Formula, Space group, System, experiment, Theory, Remark, Result
Sn2ZrBa3O9, #123, -, -, GGA-PBEsol, -, electron effective mass 0.23 m_e
moly disulfide, -, nanosheet, -, SevenNet-l3i5 (machine-learned potential), without LO-TO splitting, highest zone-center phonon 468 cm-1
Co3NiPt, #156, -, -, SevenNet-0 (machine-learned potential), without LO-TO splitting, highest zone-center phonon 280 cm-1
CaLiP, #189, under biaxial strain of +1% in the (0001) plane, -, GGA-PBEsol, doubtful, static dielectric constant 16
Ti2N2O, Cmc21, -, -, GGA-PBE, -, theoretical smallest direct gap 2.151 eV
cubic cadmium(II) telluride, #216, "+3.6% strain along the [001] axis, no transverse cell relaxation", "unstrained CdTe (zinc blende, F-43m): band gap = 1.5 eV", B3LYP+D3(BJ), -, theoretical band gap 1.7 eV
Cd5Se3Te2, #44, +3.38% shear deformation between [100] and [001], -, GGA-PBE, -, mean distance to the nearest neighbour 2.717 Å; shortest distance from Se to its first shell of neighbours 2.682 Å; longest distance from Se to its first shell of neighbours 2.726 Å
nitratine (nitrate of soda), #167, -, volume = 12.28 Å³/atom (diffraction), GGA-PBEsol, -, volume 12 Å³/atom
NiPtIr2Si4, #6, -, -, rSCAN, doubtful: it includes the strain energy of another functional's geometry, formation energy -0.7 eV/atom
rhombohedral cesium trichlorogermanate, -, +0.75% axial strain in the [1-100] direction, -, HSE06@PBE, -, theoretical smallest direct gap 2.804 eV
δ′-niobium(III) nitride, #194, starting from the NiAs-type structure, -, DFT-LDA, -, density of states within about 0.2 eV of the Fermi level 0.308 states/eV per atom; mean Fermi velocity 4.033 10⁵ m/s
CoRuSi2, #123, -, -, MACE-MPA-0 (machine-learned potential), -, elastic constant C44 77.99 GPa; Poisson's ratio (Hill average) 0.350; longitudinal speed of sound in a polycrystal 7.028 km/s; transverse speed of sound in a polycrystal 3.379 km/s; elastic Debye temperature 499.3 K
K6PAs, #187, -, -, PET-OMat-S (machine-learned potential), without LO-TO splitting, highest zone-center phonon 147 cm-1
SnSi5C6, #146, -, -, PBE+D3(BJ), -, theoretical band gap 2.5 eV
Sb2S3, -, "sheet, on the lattice of Sb2Se3", -, r²SCAN, doubtful, hole mass (harmonic mean over directions) 0.743 m_e
diarsenic triselenide, #12, under biaxial strain of -1% in the (100) plane, "As2Se3 (C2/m): a = 13.37, b = 3.73, c = 9.31 Å (powder, diffraction, on the paper's own axes); unstrained As2Se3 (monoclinic, P21/c): density = 4.85 g/cm³ (single crystal, 293 K)", PBE+D3(BJ), -, lattice constant a 13.32 Å; lattice constant b 3.710 Å; lattice constant c 9.188 Å; density 5.683 g/cm³; mean distance to the nearest neighbour 2.534 Å; shortest distance from Se to its first shell of neighbours 2.461 Å
ZnMgAsF, #156, at 4 gigapascals, -, PBE+D3(BJ)-ATM, -, volume 19 Å³/atom
Sn4In3Au, #12, -, -, MACE-MPA-0 (machine-learned potential), without LO-TO splitting, highest zone-center phonon 144 cm-1
PtW, #65, fixed WAg cell, -, GGA-PBEsol, -, density of states within about 0.2 eV of the Fermi level 1.226 states/eV per atom; mean Fermi velocity 4.439 10⁵ m/s
In6PAs4Sb, #6, under biaxial strain of -2% in the (001) plane, -, GGA-PBE, -, volume 29 Å³/atom
Al3P2As, #156, -, -, PBE0, -, theoretical smallest direct gap 3.988 eV
hafnium zirconate, #65, -, -, GGA-PBE, -, theoretical smallest direct gap 3.663 eV
BaSrHfTiO6, Pmmm, -1% uniaxial strain along [001], -, WC, -, theoretical band gap 2.4 eV
PbCd3Se4, Cm, -, -, HSE06@PBE, -, theoretical band gap 1.7 eV